First-principles data

Formula, Space group, Case, Method, Cell volume per atom [Å³ per atom], lab value
PbTi2SiO8, "P3m1, trigonal", pressure: 3 GPa, PET-OMAD-S (machine-learned potential), 23.5, -
Pd2NiPtGe4, "Pm, monoclinic", -1.6% biaxial strain parallel to (001), LDA, 14.9, -
In6As5N, "P31m, trigonal", -, LDA, 25.0, -
ZnSO4, "F-43m, cubic", -, PBE+D3(BJ), 20.4, ZnSO4 (Pnma): volume = 11.48 Å³/atom (diffraction)
YRe2SiC, "Cmcm, orthorhombic", -2% biaxial strain parallel to (001), PET-OMat-S (machine-learned potential), 15.4, -
LiScS2, "R-3m, rhombohedral", -3% biaxial strain parallel to (0001), PBEsol, 16.5, -
NaYMn6O8, "R3, rhombohedral", -, PBE+U, 12.9, -
YAl3InN5, Imm2, -, PBE, 10.7, -
LaPd2Si2, I4/mmm, -0.75% biaxial strain in the (001) plane, CHGNet 0.3.0 (machine-learned potential), 18.4, -
orthorhombic NiGe, Pnma, -, PET-OMat-S (machine-learned potential), 13.6, volume = 13.40 Å³/atom (diffraction)
cubic ZrN, -, uniaxially strained by +2% along [001], PET-MAD-S 1.6 (machine-learned potential), 12.3, unstrained ZrN (Fm-3m): volume = 11.99 Å³/atom (diffraction)
rock-salt SnSe, Fm-3m, -, vdW-DF2, 32.1, volume = 27.27 Å³/atom (diffraction)
Au, -, -, PBE, 18.2, "volume = 16.88 Å³/atom (293 K, diffraction)"
Ni5Cu3Al4, P3m1, at 15 GPa, PBEsol, 10.7, -
Fe6AuSn4, R-3m, -, PET-OMat-S (machine-learned potential), 16.6, -
InGaAl2N4, "Pm, monoclinic", -, r2SCAN, 11.8, -
Al2AsSb, "Pmn2_1, orthorhombic", uniaxially strained by -4.5% along [010], MACE-MPA-0 (machine-learned potential), 25.8, -
Sn2Ge2SSe3, "Pm, monoclinic", -, rev-vdW-DF2, 25.0, -
GaS, "P6_3mc, hexagonal", -, PET-OMat-S+D3(BJ) (machine-learned potential), 21.4, GaS (P63/mmc): volume = 21.57 Å³/atom (diffraction)
ThGa, "Pnma, orthorhombic", uniaxially strained by +1.5% along [001], r2SCAN, 25.9, unstrained ThGa (Pnma): volume = 25.58 Å³/atom (diffraction)
Ti3Co3Ge2Si, P-6, -, PBEsol, 13.0, -
MnBi, "P6_3/mmc, hexagonal", pressure: 3 GPa, revTPSS, 21.3, MnBi (P63/mmc) at ambient pressure: volume = 24.50 Å³/atom (diffraction)
CdHgS2, P3m1, -, LDA, 24.0, -
Nb3AsP2, "C2, monoclinic", -1.6% biaxial strain parallel to (001), r2SCAN, 16.1, -